YAu2 (I4/mmm) was studied in DFT-LDA (remark: without LO-TO splitting), where its top zone-centre optical mode equals 178 cm-1.
Within GGA-PBEsol, delafossite AgInO2 (R-3m) (+1.2% biaxial strain in the (0001) plane) (remark: without LO-TO splitting) is found to have a top zone-centre optical mode of 595 cm-1. Measurements on unstrained AgInO2 (3-layer polytype, R-3m) find a highest zone-centre phonon of 614 cm⁻¹ (powder, Raman).
Within r²SCAN, AuCu3-type YPt3 (+1% biaxial strain in the (001) plane) (remark: without LO-TO splitting) is found to have a top zone-centre optical mode of 195 cm-1.
Within GGA-PBEsol, AgHgS (Cmcm) (remark: without LO-TO splitting) is found to have a top zone-centre optical mode of 307 cm-1.
Within SevenNet-l3i5 (machine-learned potential), WNbAlC (P-6m2) (remark: without LO-TO splitting) is found to have a top zone-centre optical mode of 554 cm-1.
Within PET-OMAD-S (machine-learned potential), rock-salt TiN (Fm-3m) (+2.4% uniaxial strain along [111], other dimensions held) (remark: without LO-TO splitting) is found to have a top zone-centre optical mode of 513 cm-1.
Within GFN1-xTB (tight binding), wurtzite BP (P63mc) (at 6 GPa) (remark: without LO-TO splitting) is found to have a top zone-centre optical mode of 819 cm-1. Experimentally, BP (zinc blende, F-43m) at ambient pressure has a highest zone-centre phonon of 794 cm⁻¹ (300 K, Raman scattering).
Within GGA-PBEsol, CsCl-type RhIn (Pm-3m) (remark: without LO-TO splitting) is found to have a top zone-centre optical mode of 179 cm-1.
ScInAlN3 (P3m1) was studied in GGA-PBEsol (remark: without LO-TO splitting), where its top zone-centre optical mode equals 663 cm-1.
Within GGA-PBEsol, GaAl2As3 (I-4m2) (remark: without LO-TO splitting) is found to have a top zone-centre optical mode of 383 cm-1.
Within GGA-PBEsol, HfZr2CN2 (P3m1) (remark: without LO-TO splitting) is found to have a top zone-centre optical mode of 608 cm-1.
Within GGA-PBEsol, RbO3Br (R3m) (-0.5% biaxial strain in the (0001) plane) (remark: without LO-TO splitting) is found to have a top zone-centre optical mode of 772 cm-1.
CaF2 (Fm-3m) (+0.5% uniaxial strain along [001]) was studied in GGA-PBEsol (remark: without LO-TO splitting), where its top zone-centre optical mode equals 320 cm-1. Experimentally, unstrained CaF2 (fluorite, Fm-3m) has a highest zone-centre phonon of 323 cm⁻¹ (single crystal, 300 K, Raman spectroscopy).
NaCl-type KH was studied in PET-OMAD-S (machine-learned potential) (remark: without LO-TO splitting), where its top zone-centre optical mode equals 442 cm-1.
AuCuIn2 (P-3m1) was studied in r²SCAN (remark: without LO-TO splitting), where its top zone-centre optical mode equals 201 cm-1.
rock salt SrTe was studied in GGA-PBEsol (remark: without LO-TO splitting), where its top zone-centre optical mode equals 119 cm-1.
NiAgRh2 (I4/mmm) was studied in GGA-PBEsol (remark: without LO-TO splitting), where its top zone-centre optical mode equals 250 cm-1.
Within GGA-PBEsol, full-Heusler ZrNi2Ga (remark: without LO-TO splitting) is found to have a top zone-centre optical mode of 225 cm-1.
Within GGA-PBEsol, tetragonal GeS2 (I-42d) (remark: without LO-TO splitting) is found to have a top zone-centre optical mode of 396 cm-1.
hexagonal close-packed Lu (+2% biaxial strain in the (0001) plane) was studied in GGA-PBEsol (remark: without LO-TO splitting), where its top zone-centre optical mode equals 129 cm-1.
c-BN was studied in rev-vdW-DF2 (remark: without LO-TO splitting), where its top zone-centre optical mode equals 1033 cm-1. When it is measured, the highest zone-centre phonon is 1054 cm⁻¹.
Within PET-OMAD-S (machine-learned potential), GaSb (at 3 GPa) (remark: without LO-TO splitting) is found to have a top zone-centre optical mode of 230 cm-1. Experiment gives GaSb (F-43m) a highest zone-centre phonon of 226 cm⁻¹ (by Raman scattering, on a bulk sample).
Within GGA-PBEsol, ZrTaNb2N4 (P-6m2) (remark: without LO-TO splitting) is found to have a top zone-centre optical mode of 656 cm-1.
Within GGA-PBEsol, ZnAl2O4 spinel (Fd-3m) (remark: without LO-TO splitting) is found to have a top zone-centre optical mode of 755 cm-1. In experiments on it, the highest zone-centre phonon is 758 cm⁻¹ (single crystal, Raman).
HfGeN2 (P-6m2) was studied in GGA-PBEsol (remark: without LO-TO splitting), where its top zone-centre optical mode equals 575 cm-1.
β-Sn (I41/amd) (at 1.5 GPa) was studied in GFN1-xTB (tight binding) (remark: without LO-TO splitting), where its top zone-centre optical mode equals 213 cm-1. Measurements on Sn (beta-Sn, body-centred tetragonal, I41/amd) at ambient pressure find a highest zone-centre phonon of 125.1 cm⁻¹ (300 K, Raman scattering).
Within r2SCAN+D3(BJ), zinc-blende AlAs (F-43m) (+1.5% biaxial strain in the (110) plane, other dimensions held) (remark: without LO-TO splitting) is found to have a top zone-centre optical mode of 354 cm-1. Measurements on unstrained AlAs (zinc blende, F-43m) find a highest zone-centre phonon of 363 cm⁻¹ (Raman).
IrCu (P-6m2) was studied in GGA-PBEsol (remark: without LO-TO splitting), where its top zone-centre optical mode equals 249 cm-1.
Within GFN1-xTB (tight binding), SnSi5 (I-4m2) (remark: without LO-TO splitting) is found to have a top zone-centre optical mode of 454 cm-1.
rock salt HfN (Fm-3m) (-0.8% uniaxial strain along [110]) was studied in PET-OMat-S (machine-learned potential) (remark: without LO-TO splitting), where its top zone-centre optical mode equals 482 cm-1.
rhombohedral KNbO3 (R3m) was studied in GGA-PBEsol (remark: without LO-TO splitting), where its top zone-centre optical mode equals 567 cm-1. Measurements on KNbO3 (R3m) find a highest zone-centre phonon of 600 cm⁻¹ (A1(TO) frequency).
Within DFT-LDA, BPSe4 (I-4) (remark: without LO-TO splitting) is found to have a top zone-centre optical mode of 614 cm-1.